With DFT (PBE), we obtain for CaFeCrO4 (space group Imma) a volume of 12 Å³ per atom. With DFT (PBEsol), we obtain for cubic Co2TaHf (space group #225) a volume of 14 Å³ per atom. Measurements on TlGaSe2 (I4/mcm) find a volume of 26.01 Å³/atom (diffraction). Calculations on TlGaSe2 (space group I4/mcm) with DFT (PBE) yield a volume of 28 Å³ per atom. Calculations on tetragonal ZnMgRb2Br6 (space group #83) with DFT (PBEsol) yield a volume of 29 Å³ per atom. With r2SCAN+rVV10, we obtain for rhombohedral Sr3TaO8P (space group #160) a volume of 14 Å³ per atom. Calculations on ThZr2O6 (space group C2/c) with r2SCAN meta-GGA yield a volume of 13 Å³ per atom. With r2SCAN+U, we obtain for triclinic Mn4MgO8 (space group #2) a volume of 11 Å³ per atom. Calculations on tetragonal SnVTa2 (space group #131) with r2SCAN meta-GGA yield a volume of 18 Å³ per atom. With r2SCAN+U, we obtain for monoclinic VTiLiO4 (space group #12) a volume of 11 Å³ per atom. Calculations on CdSiAsP (space group I212121) with r2SCAN meta-GGA yield a volume of 23 Å³ per atom. Calculations on monoclinic BaSb2O4 (space group #4) with r2SCAN meta-GGA yield a volume of 23 Å³ per atom. With HSEsol, we obtain for Zn2P2Se6 (space group R-3) a volume of 23 Å³ per atom.